Computed values

## CsLiCl2 (space group P4/nmm)
DFT-HSE06 results
volume: 29.0 Å³/atom

## La2ScMoO6 (space group P21/c)
DFT-r2SCAN results
volume: 13.3 Å³/atom

## NiIrB (space group Fdd2)
DFT-PBE results
volume: 11.3 Å³/atom

## Li2C6(CO3) (space group P321)
r2SCAN+rVV10 results
volume: 9.1 Å³/atom

## BaMnAs2 (space group P21/m)
DFT-r2SCAN results
volume: 25.8 Å³/atom

## cesium tin iodide (space group C2/m)
r2SCAN+rVV10 results
volume: 46.1 Å³/atom
measured: CsSnI3 (Pnma): volume 43.59 Å³/atom (300 K, diffraction)

## chromium osmium oxide (Cr₃OsO₈) (space group Cmmm)
DFT-r2SCAN results
volume: 9.9 Å³/atom

## YU2S2 (space group P-3m1)
DFT-r2SCAN results
volume: 20.7 Å³/atom

## RbSrLaI6 (space group P312)
r2SCAN+rVV10 results
volume: 52.0 Å³/atom

## barium copper indium fluoride (BaCuInF₇) (space group C2/c)
DFT-r2SCAN results
volume: 14.2 Å³/atom

## barium titanium oxide (Ba₂Ti₅O₉) (space group Pmm2)
r2SCAN+U results
volume: 12.4 Å³/atom

## thallium vanadium chloride (Tl₄VCl₆) (space group Im3̄m)
r2SCAN+U+rVV10 results
volume: 32.3 Å³/atom

## manganese iron sulfide (MnFe₂S₄) (space group C2)
DFT-r2SCAN results
volume: 22.6 Å³/atom

## lithium magnesium hafnium oxide (Li₂MgHfO₄) (space group P2/m)
DFT-r2SCAN results
volume: 10.0 Å³/atom

## Ac2HAsO2 (space group P3m1)
DFT-r2SCAN results
volume: 20.1 Å³/atom

## lithium lutetium iodide (Li₃LuI₆) (space group C2)
r2SCAN+rVV10 results
volume: 32.3 Å³/atom